Relaxed structures from a DFT study of interstitial Pt in Sb2Se3 (Pnma)

They can include metastable forms and reference structures, such as a clean host or a free molecule. Learned potentials proposed many of the starting structures, and made any amorphous part.

A periodic cell (PtSb24Se36, charge +4), relaxed in r2SCAN+rVV10:
61
Lattice="0 0 -11.609 0 -11.9659 0 -12.0115 0 0" pbc="T T T"
Sb -4.331 -4.996 -11.258
Sb -4.387 -9.046 -11.09
Sb -4.412 -0.958 -11.103
Se -10.346 -0.752 -10.951
Se -10.339 -9.274 -10.936
Se -10.443 -5.009 -10.924
Pt -8.498 -10.998 -10.436
Se -6.763 -5.021 -10.231
Se -6.848 -9.078 -9.969
Se -6.853 -0.939 -9.959
Sb -11.855 -10.979 -9.493
Sb -11.528 -6.979 -9.464
Sb -11.52 -3.015 -9.469
Se -3.601 -7.043 -9.413
Se -3.611 -2.975 -9.42
Se -3.469 -10.991 -9.321
Se -9.539 -10.993 -8.092
Se -9.363 -7.019 -7.997
Se -9.359 -2.97 -8.002
Sb -5.645 -10.967 -7.741
Sb -5.689 -6.939 -7.707
Sb -5.69 -3.04 -7.7
Se -0.493 -5.005 -7.546
Se -0.596 -8.949 -7.283
Se -0.604 -1.033 -7.283
Se -4.458 -8.9 -6.41
Se -4.415 -4.98 -6.447
Se -4.458 -1.051 -6.415
Sb -10.177 -4.988 -6.28
Sb -10.267 -8.874 -6.122
Sb -10.269 -1.105 -6.135
Sb -1.695 -10.952 -5.414
Se -7.478 -11.039 -5.284
Sb -1.732 -6.947 -5.282
Sb -1.747 -2.988 -5.277
Se -7.526 -6.975 -5.179
Se -7.536 -3.099 -5.175
Se -11.299 -6.952 -4.358
Se -11.315 -3.028 -4.361
Se -11.377 -10.978 -4.293
Sb -6.246 -8.999 -4.017
Sb -6.246 -1.072 -4.015
Sb -6.321 -5.031 -3.747
Se -2.485 -8.933 -3.584
Se -2.503 -1.025 -3.582
Se -2.433 -4.986 -3.485
Se -8.625 -8.934 -2.534
Se -8.625 -1.107 -2.526
Se -8.568 -5.022 -2.272
Sb -0.35 -8.968 -2.001
Sb -0.364 -0.944 -2.001
Sb -0.301 -4.953 -1.768
Se -5.338 -10.998 -1.694
Se -5.419 -7.056 -1.499
Se -5.419 -2.977 -1.483
Sb -7.815 -11.005 -1.272
Se -1.583 -10.933 -0.673
Sb -7.795 -6.98 -0.47
Se -1.481 -6.989 -0.54
Sb -7.808 -3.093 -0.465
Se -1.495 -2.912 -0.55

A periodic cell (PtSb24Se36, charge +2), relaxed in r2SCAN+rVV10 with forces of up to 0.11 eV/Å left:
61
Lattice="0 0 -11.609 0 -11.9659 0 -12.0115 0 0" pbc="T T T"
Sb -4.245 -8.919 -11.121
Sb -4.274 -4.932 -11.106
Sb -4.285 -0.929 -11.108
Se -11.223 -9.058 -11.046
Se -10.552 -5.034 -10.908
Se -10.527 -1.095 -10.934
Se -6.618 -8.92 -10
Se -6.659 -4.924 -10.002
Se -6.677 -0.955 -10.003
Sb -11.831 -3.049 -9.739
Sb -11.975 -11.17 -9.505
Sb -0.012 -6.942 -9.539
Se -3.448 -10.923 -9.308
Se -3.456 -6.934 -9.293
Se -3.42 -2.94 -9.287
Se -9.566 -11.011 -8.298
Se -9.574 -7.104 -8.342
Se -9.549 -3.053 -8.156
Sb -5.62 -10.933 -7.735
Sb -5.63 -6.878 -7.715
Sb -5.535 -2.922 -7.676
Se -0.662 -9.055 -7.335
Se -0.672 -5.107 -7.235
Se -0.674 -1.012 -7.172
Sb -10.189 -9.054 -6.612
Sb -10.218 -5.032 -6.444
Se -4.443 -8.897 -6.333
Se -4.428 -4.926 -6.317
Sb -10.199 -1.178 -6.35
Se -4.416 -0.896 -6.324
Sb -1.677 -3.089 -5.361
Sb -1.716 -11.062 -5.18
Se -7.564 -10.963 -5.19
Se -7.567 -6.989 -5.175
Sb -1.769 -7.068 -5.055
Se -7.536 -2.973 -5.131
Se -11.213 -3.087 -4.468
Se -11.239 -11.113 -4.305
Se -11.258 -6.958 -4.318
Sb -6.256 -8.971 -4.031
Sb -6.394 -4.983 -3.754
Sb -6.383 -0.976 -3.767
Se -2.392 -4.99 -3.452
Se -2.392 -1.136 -3.523
Se -2.469 -9.04 -3.198
Sb -11.046 -9.022 -2.694
Se -8.556 -4.966 -2.161
Se -8.544 -0.928 -2.164
Se -8.387 -8.922 -2.142
Sb -0.215 -1.092 -1.899
Sb -0.175 -4.963 -1.84
Se -5.375 -2.95 -1.468
Se -5.382 -10.927 -1.358
Se -5.374 -6.917 -1.366
Pt -1.1 -9.02 -1.102
Se -1.516 -3.025 -0.607
Se -1.641 -11.353 -0.529
Se -1.607 -6.683 -0.504
Sb -7.771 -2.944 -0.438
Sb -7.724 -10.989 -0.225
Sb -7.709 -6.858 -0.22

A periodic cell (PtSb24Se36), relaxed in r2SCAN+rVV10 with forces of up to 0.17 eV/Å left:
61
Lattice="0 0 -11.609 0 -11.9659 0 -12.0115 0 0" pbc="T T T"
Pt -0.068 -8.142 -11.537
Sb -4.24 -8.969 -11.177
Sb -4.254 -0.998 -11.168
Sb -4.326 -5 -11.107
Se -10.412 -1.137 -11
Se -10.103 -9.353 -10.853
Se -10.581 -4.9 -10.931
Se -6.618 -9 -10.131
Se -6.621 -1 -10.091
Se -6.727 -4.984 -10.037
Sb -11.599 -11.088 -9.729
Sb -11.763 -2.936 -9.669
Se -3.429 -10.964 -9.371
Sb -11.839 -6.712 -9.434
Se -3.514 -6.973 -9.334
Se -3.473 -2.987 -9.329
Se -9.559 -7.024 -8.124
Se -9.505 -11.094 -7.986
Se -9.56 -3.028 -8.046
Sb -5.604 -10.946 -7.794
Sb -5.686 -6.951 -7.769
Sb -5.649 -2.952 -7.791
Se -0.678 -8.999 -7.292
Se -0.701 -4.92 -7.246
Se -0.657 -0.99 -7.192
Se -4.473 -8.94 -6.41
Se -4.513 -4.971 -6.416
Se -4.462 -0.965 -6.407
Sb -10.28 -9.023 -6.33
Sb -10.3 -4.996 -6.242
Sb -10.248 -1.116 -6.238
Sb -1.754 -10.997 -5.399
Sb -1.786 -6.982 -5.334
Sb -1.788 -2.977 -5.315
Se -7.531 -10.998 -5.175
Se -7.594 -7.023 -5.182
Se -7.565 -3.032 -5.178
Se -11.364 -11.047 -4.312
Se -11.401 -6.985 -4.302
Se -11.395 -3.065 -4.319
Sb -6.372 -9.009 -3.846
Sb -6.433 -5.031 -3.808
Sb -6.373 -1.044 -3.804
Se -2.562 -4.956 -3.553
Se -2.486 -8.957 -3.514
Se -2.483 -0.995 -3.519
Sb -0.126 -9.139 -2.382
Se -8.56 -1.018 -2.268
Se -8.533 -8.992 -2.246
Se -8.601 -4.999 -2.219
Sb -0.298 -1.075 -1.988
Sb -0.455 -4.979 -1.879
Se -5.297 -10.977 -1.552
Se -5.381 -2.998 -1.511
Se -5.427 -6.97 -1.448
Se -1.358 -10.984 -0.724
Se -1.918 -6.752 -0.697
Se -1.59 -2.925 -0.583
Sb -7.702 -10.979 -0.493
Sb -7.799 -6.997 -0.406
Sb -7.748 -2.998 -0.441

A periodic cell (PtSb24Se36, charge -2), relaxed in r2SCAN+rVV10:
61
Lattice="0 0 -11.609 0 -11.9659 0 -12.0115 0 0" pbc="T T T"
Sb -4.289 -4.881 -11.266
Sb -4.298 -1.072 -11.28
Se -10.303 -1.189 -11.172
Se -10.471 -9 -11.142
Se -10.31 -4.901 -11.116
Sb -3.808 -8.958 -10.962
Se -6.483 -8.973 -10.065
Se -6.618 -4.997 -10.104
Se -6.626 -0.986 -10.089
Sb -0.043 -10.785 -10.036
Sb -0.029 -7.2 -10.005
Sb -11.625 -3.02 -9.917
Se -3.469 -2.981 -9.389
Se -3.453 -11.044 -9.215
Pt -1.733 -8.989 -9.204
Se -3.453 -6.887 -9.218
Se -9.654 -10.91 -8.137
Se -9.635 -7.057 -8.124
Se -9.519 -2.985 -8.076
Sb -5.734 -10.911 -7.763
Sb -5.73 -6.965 -7.757
Sb -5.638 -2.962 -7.766
Se -0.71 -5.018 -7.259
Se -0.729 -0.929 -7.246
Se -0.689 -8.97 -6.902
Sb -10.119 -8.994 -6.37
Se -4.523 -8.932 -6.397
Sb -10.286 -5.038 -6.377
Se -4.48 -4.947 -6.41
Sb -10.292 -0.975 -6.384
Se -4.483 -0.959 -6.425
Sb -1.749 -2.973 -5.406
Sb -1.803 -11.011 -5.305
Sb -1.793 -6.888 -5.296
Se -7.538 -3.017 -5.172
Se -7.518 -11.028 -5.13
Se -7.528 -6.997 -5.124
Se -11.369 -2.979 -4.373
Se -11.44 -10.991 -4.197
Se -11.419 -6.925 -4.209
Sb -6.345 -9.008 -3.771
Sb -6.341 -5 -3.786
Sb -6.312 -1.039 -3.789
Se -2.587 -8.945 -3.493
Se -2.486 -4.885 -3.481
Se -2.501 -1.067 -3.486
Se -8.501 -8.982 -2.212
Sb -0.295 -8.954 -2.216
Se -8.511 -4.997 -2.232
Se -8.485 -0.991 -2.24
Sb -0.23 -1.057 -2.082
Sb -0.218 -4.893 -2.049
Se -5.313 -6.961 -1.552
Se -5.307 -10.986 -1.543
Se -5.329 -2.976 -1.437
Se -1.495 -11.01 -0.782
Se -1.491 -6.887 -0.751
Se -1.489 -2.977 -0.582
Sb -7.629 -10.973 -0.395
Sb -7.614 -7.03 -0.379
Sb -7.987 -3.017 -0.388

A periodic cell (PtSb24Se36, charge +1, atomic moments summing to 0.7 μB), relaxed in r2SCAN+rVV10 with forces of up to 0.12 eV/Å left:
61
Lattice="0 0 -11.609 0 -11.9659 0 -12.0115 0 0" pbc="T T T"
Pt -12.007 -8.101 -11.595
Sb -4.238 -8.964 -11.172
Sb -4.263 -0.991 -11.162
Sb -4.327 -4.983 -11.113
Se -10.427 -1.098 -10.988
Se -10.593 -4.91 -10.904
Se -10.101 -9.306 -10.817
Se -6.616 -8.992 -10.126
Se -6.716 -4.977 -10.051
Se -6.637 -0.987 -10.09
Sb -11.634 -11.072 -9.686
Sb -11.784 -2.928 -9.683
Se -3.426 -10.965 -9.374
Sb -11.853 -6.714 -9.392
Se -3.504 -6.969 -9.339
Se -3.481 -2.991 -9.33
Se -9.554 -7.042 -8.14
Se -9.508 -11.075 -7.996
Se -9.568 -3.018 -8.047
Sb -5.598 -10.943 -7.792
Sb -5.667 -6.957 -7.761
Sb -5.651 -2.955 -7.782
Se -0.671 -8.999 -7.293
Se -0.701 -4.942 -7.274
Se -0.666 -0.991 -7.208
Se -4.465 -8.937 -6.399
Se -4.515 -4.967 -6.403
Se -4.46 -0.965 -6.407
Sb -10.274 -9.006 -6.311
Sb -10.247 -1.103 -6.258
Sb -10.307 -4.973 -6.245
Sb -1.746 -11.032 -5.405
Sb -1.787 -7.01 -5.321
Sb -1.8 -2.981 -5.306
Se -7.534 -10.996 -5.193
Se -7.594 -7.02 -5.192
Se -7.579 -3.026 -5.174
Se -11.358 -11.056 -4.298
Se -11.401 -7.012 -4.277
Se -11.381 -3.07 -4.348
Sb -6.385 -9.001 -3.853
Sb -6.436 -5.023 -3.812
Sb -6.385 -1.034 -3.809
Se -2.56 -4.965 -3.554
Se -2.511 -8.962 -3.494
Se -2.479 -1.023 -3.531
Sb -0.158 -9.209 -2.382
Se -8.557 -0.995 -2.254
Se -8.535 -8.99 -2.247
Se -8.602 -4.992 -2.216
Sb -0.294 -1.099 -1.956
Sb -0.423 -4.968 -1.914
Se -5.298 -10.978 -1.547
Se -5.411 -6.97 -1.466
Se -5.383 -2.999 -1.512
Se -1.394 -11.024 -0.731
Se -1.869 -6.778 -0.721
Se -1.597 -2.95 -0.58
Sb -7.685 -10.973 -0.485
Sb -7.784 -6.986 -0.421
Sb -7.749 -2.996 -0.438

A periodic cell (PtSb24Se36, charge +3, atomic moments summing to 0.7 μB), relaxed in r2SCAN+rVV10 with forces of up to 0.11 eV/Å left:
61
Lattice="0 0 -11.609 0 -11.9659 0 -12.0115 0 0" pbc="T T T"
Sb -4.3 -4.924 -11.248
Sb -4.3 -8.944 -11.065
Sb -4.43 -0.9 -11.114
Se -10.354 -9.3 -10.938
Se -10.453 -5.03 -10.931
Se -10.465 -0.919 -10.944
Pt -8.491 -10.961 -10.404
Se -6.733 -4.992 -10.221
Se -6.719 -8.971 -9.959
Se -6.861 -0.912 -9.968
Sb -11.616 -3.022 -9.578
Sb -11.859 -11.028 -9.527
Sb -11.546 -7.01 -9.468
Se -3.498 -6.948 -9.38
Se -3.614 -2.928 -9.416
Se -3.46 -10.964 -9.318
Se -9.56 -11.016 -8.097
Se -9.376 -7.045 -8.006
Se -9.448 -3.009 -8.039
Sb -5.645 -10.936 -7.761
Sb -5.639 -6.932 -7.751
Sb -5.699 -3.022 -7.69
Se -0.546 -5.083 -7.445
Se -0.6 -8.987 -7.276
Se -0.627 -1.047 -7.282
Se -4.445 -8.897 -6.415
Se -4.412 -4.936 -6.417
Se -4.473 -1.023 -6.418
Sb -10.209 -5.01 -6.279
Sb -10.283 -1.143 -6.175
Sb -10.261 -8.919 -6.139
Sb -1.708 -10.982 -5.384
Se -7.487 -11.02 -5.282
Sb -1.717 -6.959 -5.345
Sb -1.747 -3.01 -5.285
Se -7.52 -6.966 -5.198
Se -7.541 -3.078 -5.178
Se -11.312 -3.046 -4.365
Se -11.379 -11.006 -4.28
Se -11.313 -6.998 -4.345
Sb -6.262 -8.984 -4.009
Sb -6.259 -1.049 -4.003
Sb -6.322 -5.022 -3.766
Se -2.487 -8.96 -3.584
Se -2.505 -1.049 -3.567
Se -2.427 -5.008 -3.504
Se -8.609 -8.917 -2.51
Se -8.62 -1.084 -2.499
Se -8.556 -5.019 -2.261
Sb -0.352 -8.998 -2.035
Sb -0.357 -0.972 -1.958
Sb -0.295 -4.982 -1.809
Se -5.325 -10.953 -1.671
Se -5.383 -7.023 -1.501
Se -5.415 -2.948 -1.481
Sb -7.804 -10.981 -1.22
Se -1.583 -10.957 -0.66
Se -1.465 -7.005 -0.566
Se -1.528 -2.968 -0.566
Sb -7.809 -3.071 -0.468
Sb -7.739 -6.962 -0.433

A periodic cell (PtSb24Se36, charge -4), relaxed in r2SCAN+rVV10 with forces of up to 0.11 eV/Å left:
61
Lattice="0 0 -11.609 0 -11.9659 0 -12.0115 0 0" pbc="T T T"
Sb -4.146 -9.09 -11.273
Se -10.397 -8.98 -11.131
Sb -4.141 -5.061 -11.061
Se -10.37 -4.947 -11.098
Sb -4.232 -1.079 -11.082
Se -10.4 -1.034 -11.067
Se -6.589 -8.964 -10.289
Se -6.619 -4.993 -10.252
Se -6.65 -1.07 -10.161
Sb -0.181 -10.547 -10.088
Sb -0.605 -7.582 -9.96
Sb -11.605 -3.023 -9.937
Se -3.446 -11.052 -9.402
Se -3.493 -7.097 -9.356
Se -3.427 -3.055 -9.323
Se -9.577 -10.95 -8.127
Pt -5.662 -8.321 -8.125
Se -9.557 -7.017 -8.127
Se -9.459 -2.982 -8.123
Sb -5.699 -10.869 -7.603
Sb -5.56 -2.993 -7.459
Sb -6.862 -6.18 -7.359
Se -0.663 -4.971 -7.228
Se -0.667 -1.008 -7.209
Se -0.604 -8.968 -7.106
Sb -10.103 -9.018 -6.362
Sb -10.199 -5.015 -6.418
Se -4.407 -5 -6.368
Sb -10.211 -0.968 -6.424
Se -4.362 -9.109 -6.177
Se -4.265 -1.084 -6.245
Sb -1.69 -10.999 -5.308
Sb -1.676 -6.923 -5.316
Sb -1.7 -2.978 -5.342
Se -7.483 -11.031 -5.193
Se -7.41 -3.011 -5.158
Se -7.566 -7.031 -4.933
Se -11.291 -10.988 -4.244
Se -11.304 -6.941 -4.239
Se -11.31 -2.984 -4.207
Sb -6.231 -9.105 -3.85
Sb -6.195 -1.037 -3.822
Sb -6.165 -4.924 -3.632
Se -2.412 -8.975 -3.512
Se -2.416 -1.005 -3.451
Se -2.43 -4.973 -3.442
Se -8.481 -9.059 -2.278
Se -8.485 -4.972 -2.321
Se -8.468 -1.005 -2.334
Sb -0.092 -8.954 -2.191
Sb -0.109 -1.051 -2.08
Sb -0.13 -4.9 -2.006
Se -5.307 -7.002 -1.576
Se -5.38 -3.03 -1.616
Se -5.316 -11.045 -1.471
Se -1.474 -10.902 -0.792
Se -1.506 -7.012 -0.788
Se -1.422 -2.959 -0.642
Sb -7.766 -11.084 -0.475
Sb -7.687 -6.99 -0.471
Sb -7.833 -3.035 -0.451

A periodic cell (PtSb24Se36, charge -3, atomic moments summing to 0.6 μB), relaxed in r2SCAN+rVV10 with forces of up to 0.12 eV/Å left:
61
Lattice="0 0 -11.609 0 -11.9659 0 -12.0115 0 0" pbc="T T T"
Sb -4.126 -9.054 -11.251
Se -10.389 -8.982 -11.12
Se -10.374 -4.953 -11.091
Sb -4.16 -5.029 -11.077
Se -10.402 -1.045 -11.093
Sb -4.231 -1.036 -11.079
Se -6.581 -8.937 -10.284
Se -6.624 -4.986 -10.237
Se -6.66 -1.06 -10.171
Sb -0.209 -10.54 -10.089
Sb -0.5 -7.577 -9.996
Sb -11.599 -3.024 -9.933
Se -3.487 -11.019 -9.398
Se -3.468 -7.071 -9.381
Se -3.421 -3.039 -9.326
Se -9.539 -10.956 -8.121
Pt -5.523 -8.36 -8.144
Se -9.536 -7.035 -8.117
Se -9.452 -2.992 -8.126
Sb -5.826 -10.904 -7.459
Sb -5.55 -2.974 -7.52
Sb -6.837 -6.305 -7.37
Se -0.657 -4.985 -7.248
Se -0.651 -1.004 -7.223
Se -0.591 -8.974 -7.111
Sb -10.099 -9.04 -6.353
Sb -10.228 -5.012 -6.4
Se -4.425 -4.976 -6.375
Sb -10.195 -0.974 -6.435
Se -4.295 -1.035 -6.319
Se -4.33 -9.137 -6.147
Sb -1.693 -2.982 -5.351
Sb -1.657 -10.998 -5.337
Sb -1.685 -6.93 -5.326
Se -7.43 -2.998 -5.155
Se -7.481 -11.011 -5.132
Se -7.562 -7.047 -4.939
Se -11.311 -6.942 -4.252
Se -11.278 -10.999 -4.243
Se -11.318 -2.991 -4.229
Sb -6.208 -1.082 -3.754
Sb -6.218 -9.079 -3.75
Sb -6.184 -4.909 -3.645
Se -2.401 -8.975 -3.524
Se -2.435 -4.973 -3.464
Se -2.421 -1.006 -3.476
Se -8.484 -9.048 -2.266
Se -8.505 -4.976 -2.323
Se -8.482 -1.004 -2.319
Sb -0.09 -8.958 -2.22
Sb -0.14 -1.058 -2.056
Sb -0.14 -4.9 -2.022
Se -5.316 -6.98 -1.586
Se -5.406 -3.023 -1.619
Se -5.336 -11.041 -1.5
Se -1.481 -10.898 -0.797
Se -1.492 -7.016 -0.792
Se -1.441 -2.971 -0.641
Sb -7.768 -11.101 -0.462
Sb -7.693 -6.975 -0.475
Sb -7.871 -3.05 -0.433

A periodic cell (PtSb24Se36, charge +2), relaxed in r2SCAN+rVV10 with forces of up to 0.10 eV/Å left:
61
Lattice="0 0 -11.609 0 -11.9659 0 -12.0115 0 0" pbc="T T T"
Sb -4.198 -8.91 -11.104
Sb -4.286 -4.917 -11.091
Sb -4.304 -0.928 -11.085
Se -11.296 -9.029 -11.043
Se -10.522 -5.035 -10.94
Se -10.501 -1.08 -10.95
Se -6.603 -8.907 -10.017
Se -6.653 -4.909 -9.98
Se -6.687 -0.941 -9.989
Sb -11.832 -3.044 -9.859
Sb -11.966 -11.172 -9.524
Sb -0.014 -6.909 -9.539
Se -3.457 -10.906 -9.291
Se -3.457 -6.926 -9.288
Se -3.383 -2.921 -9.285
Se -9.558 -11.001 -8.295
Se -9.57 -7.081 -8.336
Se -9.578 -3.07 -8.168
Sb -5.617 -10.868 -7.679
Sb -5.622 -6.902 -7.665
Sb -5.518 -2.911 -7.719
Se -0.66 -9.036 -7.341
Se -0.703 -5.083 -7.201
Se -0.695 -1.048 -7.204
Sb -10.18 -9.049 -6.601
Sb -10.205 -5.04 -6.45
Sb -10.19 -1.183 -6.366
Se -4.434 -8.882 -6.283
Se -4.428 -4.921 -6.316
Se -4.422 -0.865 -6.318
Sb -1.712 -11.157 -5.378
Sb -1.709 -3.067 -5.308
Se -7.588 -10.95 -5.154
Se -7.579 -6.964 -5.154
Sb -1.724 -6.929 -5.237
Se -7.544 -2.952 -5.152
Se -11.229 -3.061 -4.451
Se -11.262 -11.148 -4.408
Se -11.262 -6.916 -4.346
Sb -6.395 -8.956 -3.85
Sb -6.4 -0.97 -3.759
Sb -6.415 -4.96 -3.749
Se -2.398 -4.98 -3.463
Se -2.405 -1.099 -3.536
Se -2.278 -9.024 -3.272
Sb -11.496 -9.05 -2.82
Se -8.559 -4.948 -2.157
Se -8.54 -0.919 -2.152
Se -8.501 -8.898 -2.125
Sb -0.203 -1.049 -1.972
Sb -0.15 -4.976 -1.912
Se -5.367 -2.934 -1.455
Se -5.358 -10.909 -1.375
Se -5.331 -6.899 -1.385
Pt -1.287 -8.997 -0.908
Se -1.477 -3.007 -0.671
Se -1.649 -11.391 -0.482
Se -1.615 -6.609 -0.463
Sb -7.746 -2.928 -0.391
Sb -7.711 -10.924 -0.269
Sb -7.691 -6.89 -0.285

A periodic cell (PtSb24Se36, charge +1, atomic moments summing to 0.7 μB), relaxed in r2SCAN+rVV10:
61
Lattice="0 0 -11.609 0 -11.9659 0 -12.0115 0 0" pbc="T T T"
Sb -4.238 -8.948 -11.133
Sb -4.243 -5.002 -11.145
Sb -4.234 -0.933 -11.134
Se -10.391 -9.005 -11.04
Se -10.424 -5.12 -10.996
Se -10.423 -0.945 -10.978
Se -6.611 -8.959 -10.075
Se -6.615 -4.974 -10.091
Se -6.615 -0.988 -10.089
Sb -11.624 -3.016 -9.806
Sb -11.662 -10.936 -9.672
Sb -11.662 -7.068 -9.668
Se -3.433 -10.962 -9.32
Se -3.433 -6.952 -9.325
Se -3.504 -2.972 -9.288
Se -9.497 -10.93 -8.062
Se -9.504 -7.044 -8.051
Se -9.503 -3.01 -8.068
Pt -1.379 -2.986 -7.877
Sb -5.634 -10.936 -7.771
Sb -5.632 -6.944 -7.772
Sb -5.704 -2.954 -7.688
Se -0.635 -5.256 -7.363
Se -0.635 -0.725 -7.396
Se -0.686 -8.98 -7.207
Se -4.455 -8.934 -6.412
Se -4.498 -4.936 -6.368
Se -4.505 -0.956 -6.363
Sb -10.229 -5 -6.289
Sb -10.235 -1.006 -6.313
Sb -10.271 -8.992 -6.221
Sb -1.79 -10.916 -5.286
Sb -1.782 -7.048 -5.287
Se -7.556 -10.977 -5.177
Se -7.551 -7.021 -5.179
Sb -1.797 -3.009 -5.191
Se -7.562 -3.016 -5.139
Se -11.353 -3.005 -4.38
Se -11.388 -11.001 -4.297
Se -11.386 -6.977 -4.287
Sb -6.369 -8.995 -3.832
Sb -6.368 -5.017 -3.809
Sb -6.377 -1.008 -3.808
Se -2.5 -8.981 -3.463
Se -2.487 -4.981 -3.464
Se -2.5 -1.02 -3.481
Se -8.511 -8.973 -2.228
Se -8.536 -4.99 -2.22
Se -8.541 -0.982 -2.217
Sb -0.254 -8.962 -1.978
Sb -0.229 -4.999 -1.968
Sb -0.25 -0.971 -1.972
Se -5.309 -10.954 -1.46
Se -5.321 -6.975 -1.469
Se -5.338 -2.983 -1.508
Se -1.496 -10.975 -0.664
Se -1.493 -6.951 -0.661
Se -1.431 -2.979 -0.574
Sb -7.705 -10.968 -0.423
Sb -7.72 -6.981 -0.422
Sb -7.697 -2.991 -0.44

A periodic cell (PtSb24Se36), relaxed in r2SCAN+rVV10:
61
Lattice="0 0 -11.609 0 -11.9659 0 -12.0115 0 0" pbc="T T T"
Sb -4.259 -1.01 -11.331
Sb -4.287 -8.954 -11.232
Sb -4.32 -4.986 -11.163
Se -10.426 -8.973 -10.99
Se -10.619 -1.039 -10.97
Se -10.403 -4.993 -10.919
Se -6.665 -8.963 -10.193
Se -6.691 -1.012 -10.204
Se -6.749 -5.013 -10.139
Sb -11.625 -6.977 -9.641
Se -3.466 -10.963 -9.466
Sb -11.706 -10.903 -9.546
Se -3.443 -6.978 -9.407
Sb -11.669 -3.06 -9.443
Se -3.565 -2.996 -9.405
Se -9.509 -10.96 -8.093
Se -9.501 -6.988 -8.028
Se -9.451 -2.943 -8.012
Sb -5.649 -10.91 -7.898
Sb -5.766 -2.96 -7.907
Sb -5.626 -6.937 -7.841
Se -0.621 -4.973 -7.35
Se -0.658 -8.948 -7.332
Se -0.642 -0.951 -7.343
Se -4.563 -0.967 -6.567
Se -4.453 -8.946 -6.49
Se -4.511 -4.918 -6.497
Sb -10.275 -8.951 -6.281
Sb -10.284 -4.942 -6.186
Sb -10.288 -0.997 -6.216
Sb -1.772 -10.81 -5.38
Sb -1.797 -2.917 -5.425
Se -7.555 -10.991 -5.286
Se -7.54 -7.033 -5.268
Sb -1.78 -6.884 -5.325
Se -7.574 -3.04 -5.225
Se -11.359 -6.94 -4.389
Se -11.41 -2.926 -4.383
Se -11.443 -10.979 -4.304
Sb -6.377 -9.015 -3.91
Sb -6.39 -5.036 -3.882
Sb -6.371 -1.026 -3.922
Se -2.902 -0.96 -3.785
Se -2.43 -8.884 -3.547
Se -2.453 -4.906 -3.547
Se -8.561 -9.009 -2.348
Se -8.572 -5.009 -2.324
Se -8.547 -1.017 -2.307
Sb -0.166 -8.837 -1.97
Sb -0.279 -4.969 -1.886
Pt -2.209 -1.939 -1.72
Sb -0.063 -0.627 -1.716
Se -5.374 -10.982 -1.571
Se -5.396 -6.991 -1.596
Se -5.375 -3.008 -1.587
Se -1.46 -6.977 -0.668
Se -1.471 -10.667 -0.623
Sb -7.764 -11.009 -0.515
Sb -7.776 -7.022 -0.538
Sb -7.763 -3.025 -0.482
Se -1.601 -3.576 -0.108

A periodic cell (PtSb24Se36), relaxed in r2SCAN+rVV10 with forces of up to 0.11 eV/Å left:
61
Lattice="0 0 -11.609 0 -11.9659 0 -12.0115 0 0" pbc="T T T"
Se -10.412 -9.795 -11.579
Sb -4.288 -8.972 -11.202
Sb -4.279 -4.99 -11.134
Sb -4.266 -0.974 -11.106
Se -10.461 -4.829 -10.895
Se -10.568 -1.126 -10.877
Se -6.667 -4.968 -10.067
Se -6.687 -8.944 -10.037
Pt -9.494 -8.271 -10.009
Se -6.639 -0.989 -10.03
Sb -11.757 -11.06 -9.705
Sb -11.565 -6.828 -9.587
Sb -11.842 -3.015 -9.595
Se -3.473 -10.941 -9.324
Se -3.476 -6.963 -9.345
Se -3.47 -2.987 -9.296
Se -9.581 -10.897 -8.068
Se -9.311 -6.92 -7.954
Se -9.632 -2.93 -7.975
Sb -5.641 -10.941 -7.756
Sb -5.627 -6.924 -7.762
Sb -5.638 -2.946 -7.757
Se -0.651 -8.896 -7.216
Se -0.684 -4.962 -7.192
Se -0.699 -0.929 -7.208
Se -4.461 -8.927 -6.409
Se -4.473 -4.919 -6.356
Se -4.487 -0.951 -6.361
Sb -10.287 -0.889 -6.258
Sb -10.268 -8.921 -6.199
Sb -10.372 -4.737 -6.057
Sb -1.761 -10.893 -5.353
Sb -1.773 -6.935 -5.327
Sb -1.808 -2.952 -5.326
Se -7.536 -10.955 -5.145
Se -7.514 -7.004 -5.11
Se -7.575 -3.02 -5.148
Se -11.387 -2.956 -4.29
Se -11.403 -10.911 -4.245
Se -11.419 -6.943 -4.206
Sb -6.27 -8.974 -3.806
Sb -6.393 -4.991 -3.76
Sb -6.413 -1.007 -3.795
Se -2.606 -8.915 -3.525
Se -2.517 -4.94 -3.469
Se -2.499 -0.975 -3.535
Se -8.457 -8.974 -2.252
Se -8.583 -4.946 -2.209
Se -8.598 -0.974 -2.23
Sb -0.392 -8.914 -2.091
Sb -0.357 -4.936 -1.929
Sb -0.385 -0.941 -1.905
Se -5.233 -10.969 -1.51
Se -5.341 -6.971 -1.457
Se -5.372 -2.967 -1.462
Se -1.599 -10.951 -0.638
Se -1.584 -2.942 -0.564
Sb -7.695 -10.989 -0.511
Se -1.421 -6.95 -0.508
Sb -7.789 -7.007 -0.364
Sb -7.743 -3.005 -0.41
